First-principles data

Within PBEsol, CoCrSi₂ (P2₁, no. 4) is found to have a volume of 11 Å³ per atom.
ordered Mg₀.₅Zn₀.₅Sn₀.₂₅Ge₀.₇₅O₃ (R3, no. 146) was studied in rigid-ion Morse (force field), where its volume equals 10 Å³ per atom.
Within LDA, ordered Hf₀.₂₅Zr₀.₂₅Ti₀.₅O₂ (C222, no. 21) is found to have a volume of 12 Å³ per atom.
TeSe (C2, no. 5) was studied in PET-MAD-S 1.6+D3(BJ) (machine-learned potential), where its volume equals 31 Å³ per atom.
Within PBE, FeTeS (P2₁/c, no. 14) is found to have a volume of 17 Å³ per atom.
Within PBE, BeFeNi₂ (P4/mmm, no. 123) is found to have a volume of 10 Å³ per atom.
Within PBE, CsRbPtCl6 (F-43m) is found to have a volume of 31 Å³ per atom.
Within MACE-MPA-0+D3(BJ) (machine-learned potential), ordered In₀.₅Ga₀.₅Se (P3̄m1, no. 164) is found to have a volume of 28 Å³ per atom.
ordered Si₁.₅Ge₀.₅C (C2, no. 5) was studied in SevenNet-0 (machine-learned potential), where its volume equals 13 Å³ per atom.
Within MACE-MPA-0+D3(BJ) (machine-learned potential), In₂O₃ (Pbcn, no. 60) is found to have a volume of 13 Å³ per atom. Experiment gives In2O3 (R-3c) a volume of 12.61 Å³/atom (diffraction).
ZrAsP (Pmc2₁, no. 26) was studied in PET-OMat-S (machine-learned potential), where its volume equals 18 Å³ per atom.
Within PET-OMat-S (machine-learned potential), PtPd2NiGe4 (Pm) is found to have a volume of 16 Å³ per atom.